Simulation summary

Crystal  Space group  System  Functional  Remark  Result  experiment
Ti2Rh2Au  P4/mbm  197Au nuclear gamma resonance (NGR) spectrum  r2SCAN  -  nuclear quadrupole splitting of Au 2.16 mm/s; principal component of the electric field gradient at the gold site 20.3 ×10²¹ V/m²; gold electric field gradient (EFG) asymmetry parameter 0.00  -
Mn2FeO4  C2/c  -  r²SCAN+U  -  d_NN(Mn–O) 1.94 Å; d_NN(Fe–O) 2.00 Å  -
RbCeMnO4  Imma  -  r²SCAN + SOC  -  MAE density 0.051 MJ/m³; MAE 0.036 meV per magnetic atom  -
Ba3BN3  P4/mmm  -  HSE06 + SOC  -  intrinsic Seebeck coefficient along the a axis at 600 K -296 uV/K; Seebeck coefficient S_c of the undoped material at 600 K -1046 uV/K  -
monoclinic Cu2GeS3  -  -  r2SCAN  -  m* (hole polaron) 0.59 m0  -
Sr4Nb2O9  P6_3/m  W_Nb  r²SCAN with HSE06 band edges  -  ZPL for capture of a valence-band hole (initial charge state 0) 4.11 eV; E_rel (h⁺ capture at q = 0) 1.15 eV; avg. phonon energy (h⁺ capture at q = 0) 69 meV; lower limit of the Huang-Rhys parameter for hole capture at q = 0 16.6; crossing-point barrier for nonradiative multiphonon hole capture by the center in charge state 0 1.91 eV; peak emission energy E_em for hole capture at charge 0 (if radiative) 2.96 eV  -
BaSrPdO3  C2/m  -  HSE06 + SOC  -  Seebeck coefficient S (undoped, DOS scattering, 900 K) -1088 uV/K  -
Li2V2SeS3  P3m1  -  r²SCAN shifted to the HSE06 gap  -  index of refraction at 589 nm for light polarized perpendicular to the c-axis 2.96; c-axis refractive index at 589 nm 2.90  -
C4H4N2NiO10V4  Cmcm  -  r²SCAN+rVV10 shifted to the HSE06 gap  -  RI at 589 nm 2.51  -
ordered Ga0.75Al0.25N  Cm  -  r2SCAN  signs depend on the cell's orientation  r53 (electronic contribution) 0.05 pm/V  -
ordered CuGaTe0.5S1.5  C2  -  r2SCAN  -  m* (hole polaron) 0.59 m0  -
stannite Cu2ZnGeSe4  I-42m  -  GW (G0W0 from HSE06)  -  theoretical E_g (direct) 1.12 eV  Cu2ZnGeSe4 (I-4): band gap = 1.38 eV (powder, diffuse reflectance)
ZrMn3B2  P6/mmm  -  r²SCAN + SOC  -  m_L(Mn) with spins along the c direction 0.015 Bohr magnetons; Zr orbital moment for magnetization along the a axis -0.015 Bohr magnetons; Mn orbital moment for magnetization along the a axis 0.010 Bohr magnetons  -
Sr2IrZn7  P-4m2  -  r2SCAN  -  magnitude of C_Q(Ir) 91.7 MHz; max. NQR freq. (Ir) 45.9 MHz  -
MgIrIn2  Cmcm  193Ir nuclear gamma resonance (NGR) spectrum  r2SCAN  -  nuclear quadrupole splitting of Ir 1.28 mm/s; principal component of the electric field gradient at the iridium site 7.53 ×10²¹ V/m²; iridium electric field gradient (EFG) asymmetry parameter 0.81  -
W on top of Cd2SeTe (001)  -  -  r²SCAN with HSE06 band edges  this method failed a lab check: a barrier's change between two contacts on one III–V crystal; this method failed a lab check: a barrier's change between two nitrides or other such compounds on Si or Ge  n-type SBH 0.40 eV  -
TiV2Ir  P4_2/mmc  -  r2SCAN  -  vanadium electric field gradient (EFG) asymmetry parameter 0.34  -
VFePt3  C2/c  -  r2SCAN  -  iron electric field gradient (EFG) asymmetry parameter 0.02  -
cubic GaMo4Se8  -  -  r2SCAN  -  density-of-states mass of conduction electrons 3.3 m0; 300 K effective density of conduction-band states N_C 1.5e+20 cm⁻³; energy offset of the next same-spin conduction band 0.80 eV; E_CBM(opposite spin) − E_CBM 0.75 eV; effective mass (holes) 7.1 m0; effective hole mass for density of states calculations 7.7 m0  -
Bi2Te3 (0001) deposited on Sb2Se3 (101)  -  -  r²SCAN+rVV10 with HSE06 band edges  -  valence band offset ΔE_v (positive if lower in Sb2Se3) 0.63 eV; conduction band offset ΔE_c (positive if lower in Sb2Se3) -0.63 eV  -
ordered GdOI0.5Br0.5  P4mm  -  r²SCAN + SOC  -  MAE density -0.17 MJ/m³; MAE -0.071 meV per magnetic atom  -
C8H7CuO2S  Pc  p-type conduction  HSE06 + SOC  -  maximum S²σ/τ at 300 K 4.0 ×10¹⁰ W/(m K² s); maximum S²σ/τ at 600 K 7.6 ×10¹⁰ W/(m K² s); maximum S²σ/τ at 900 K 11 ×10¹⁰ W/(m K² s)  -
ScOCl  Pmmn  N_O, in the growth that favours it most  r²SCAN+rVV10 with HSE06 band edges  -  E_form at the VBM (q = +2) 0.01 eV  -
La2IrPt4Ga3  P-4m2  193Ir nuclear gamma resonance (NGR) spectrum  r2SCAN  -  nuclear quadrupole splitting of Ir -0.87 mm/s; principal component of the electric field gradient at the iridium site -5.63 ×10²¹ V/m²; iridium electric field gradient (EFG) asymmetry parameter 0.00  -
Y2ScZn  P4mm  -  r2SCAN  -  average Bader charge of Y 0.57 e; average Bader charge of Sc 0.70 e; average Bader charge of Zn -1.73 e  -
Ba5Sb4 (100)/SiC2N4 (100) interface  -  -  r²SCAN+rVV10  -  work of separation W_sep 1.03 J/m2; interface dipole Δ -0.27 eV  -
Cu2MgSnTe4  I-4  Sb on Sn's site  HSE06  -  E(+/0) - E_VBM 0.26 eV; E_CBM - E(+/0) 0.45 eV  -
LaAuGa3  I4mm  197Au nuclear gamma resonance (NGR) spectrum  r2SCAN  -  nuclear quadrupole splitting of Au -0.38 mm/s; principal component of the electric field gradient at the gold site -3.56 ×10²¹ V/m²; gold electric field gradient (EFG) asymmetry parameter 0.00  -
RbVO3  Pbcm  p-type conduction  HSE06 + SOC  The holes are so heavy that they may hop rather than move in bands, which the calculation assumes  Seebeck coefficient S at T = 900 K and doping concentration 1e+18 cm⁻³ 886 uV/K; Seebeck coefficient S at T = 900 K and doping concentration 1e+19 cm⁻³ 688 uV/K; Seebeck coefficient S at T = 900 K and doping concentration 1e+20 cm⁻³ 489 uV/K; Seebeck coefficient S at T = 900 K and doping concentration 1e+21 cm⁻³ 291 uV/K  -
CeO2 (111) deposited on Bi2GeTe4 (0001)  -  -  r²SCAN+rVV10 with HSE06 band edges  this method missed its lab check  conduction band offset ΔE_c (positive if lower in Bi2GeTe4) 1.15 eV  -
TeSe3O  P1  -  HSE06 + SOC  -  Seebeck coefficient α without doping (third most conductive axis, T = 900 K) -64 uV/K  -
Ta3Mn4Al  P4/mmm  -  r²SCAN + SOC  -  m_L(Al) with spins along the c direction -0.004 Bohr magnetons; Al orbital moment for magnetization along the a axis -0.005 Bohr magnetons  -